Computed values

At the SevenNet-0 (machine-learned potential) level, TiVCrN3 (space group P3m1) (remark: doubtful: it relaxed to a cell whose proportions differ from the given one's by over 8%; without LO-TO splitting) shows a highest zone-center phonon frequency of 659 cm⁻¹.

At the PET-OMat-S (machine-learned potential) level, Sb (space group No. 141) (remark: without LO-TO splitting) shows a highest zone-center phonon frequency of 77 cm⁻¹. Experiment gives Sb (A7 (Sb-I), R-3m) a highest zone-centre phonon of 149.8 cm⁻¹ (300 K, Raman spectroscopy).

At the MACE-MPA-0 (machine-learned potential) level, corundum-type In2S3 (+2.4% (0001) biaxial strain) (remark: without LO-TO splitting) shows a highest zone-center phonon frequency of 293 cm⁻¹. Experimentally, unstrained In2S3 (tetragonal defect spinel, I41/amd) has a highest zone-centre phonon of 367 cm⁻¹ (Raman scattering).

According to DFT-PBEsol, wurtzite HgTe (space group No. 186) (starting from the wurtzite structure) has a formation energy of -0.14 eV per atom. Experiment gives HgTe (F-43m) a formation enthalpy of -7.6 kcal/mol (298 K).

At the rev-vdW-DF2 level, Sn2Ta4C3Ge3 (space group No. 156) shows a density of 9.170 g/cm³, a mean distance to the nearest neighbour of 2.305 Å, a lattice constant a of 3.252 Å, a lattice constant c of 24.02 Å and a mean distance from the Ta site to its first shell of neighbours of 2.414 Å.

According to PW91, Sb4SeTe5 (space group No. 12) (uniaxial strain ε = -1% along [100]) has a volume of 33.1 Å³ per atom.

According to DFT-r2SCAN, Sr2AlNbO6 (space group No. 123) (uniaxial strain ε = +1.5% along [100]) has a calculated band gap of 0.81 eV.

At the DFT-HSE06 level, B2 CuZr (remark: doubtful) shows a net magnetic moment of 0.40 μB per atom.

According to DFT-r2SCAN, TiFe (space group Pm-3m) (+3.6% biaxial strain in the (001) plane) has a mean Fermi velocity of 5.271 10⁵ m/s, an energy relative to the unstrained cell of 46.18 meV/atom and a mean in-plane stress, positive in tension of 15.18 GPa.

According to DFT-PBE, NiAs-type PtSn (space group No. 194) (uniaxial strain ε = -2% along [11-20]) has a volume of 20.8 Å³ per atom. In the lab, unstrained PtSn (P63/mmc) shows a volume of 19.91 Å³/atom (diffraction).

According to SevenNet-0 (machine-learned potential), KLiMn2O4 (space group No. 25) has a lowest optical phonon at the zone centre (negative if imaginary) of -91.45 cm⁻¹.

At the DFT-r2SCAN level, LuAlO3 (space group No. 161) shows a calculated band gap of 5.96 eV.

At the MACE-MPA-0+D3(BJ) (machine-learned potential) level, 4H-SnSe2 (space group No. 186) (-3% (0001) biaxial strain) shows a volume of 24.8 Å³ per atom. In the lab, unstrained SnSe2 (P-3m1) shows a volume of 25.64 Å³/atom (diffraction).

At the DFT-PBE level, a 2D slab of Hf2Zr3S10 (under an in-plane biaxial strain of -1.2%) shows an energy relative to the unstrained cell of 3.268 meV/atom and a mean in-plane stress, positive in tension of -1.151 N/m.

According to DFT-PBE, cubic MoC (space group No. 225) has a bulk modulus of 335 GPa.

According to DFT-PBEsol, In2GaAlSb4 (space group No. 115) (-1.2% (001) biaxial strain) has an energy relative to the unstrained cell of 2.036 meV/atom and a mean in-plane stress, positive in tension of -0.859 GPa.